Simulation summary

With PET-OMat-S+D3(BJ) (machine-learned potential), we obtain for rhombohedral Bi2Se3 [R-3m] (+0.5% uniaxial strain along [11-20]) an average volume per atom of 28.4 Å³ per atom. As measured, unstrained Bi2Se3 (R-3m) has a volume of 28.38 Å³/atom (diffraction).
With TM, we obtain for FeSi2 [#12] an average volume per atom of 11.8 Å³ per atom. Measurements on FeSi2 (P4/mmm) find a volume of 12.47 Å³/atom (diffraction).
With DFT (r2SCAN), we obtain for MnBiO [R-3m] a N(E) within ~0.2 eV of E_F of 0.420 states/eV per atom and a largest atomic spin magnetic moment of 4.162 μ_B.
Calculations on NbMo6 [#69] with PET-OMAD-S (machine-learned potential) (remark: without LO-TO splitting) yield a maximum zone-center phonon frequency (no LO-TO splitting) of 251 cm^-1.
With SevenNet-l3i5+D3(BJ) (machine-learned potential), we obtain for C2H5N3O3 [#9] a heat of formation of -0.47 eV/atom.
Calculations on Y2PdMn3Ga4 [#115] with PET-OMat-S (machine-learned potential) yield an average volume per atom of 18.3 Å³ per atom.
Calculations on MnCoPd2Cu8 [#107] with MACE-MPA-0 (machine-learned potential) yield an average volume per atom of 12.7 Å³ per atom.
Calculations on CdAt2 [R-3m] with rVV10 yield an average volume per atom of 39.6 Å³ per atom.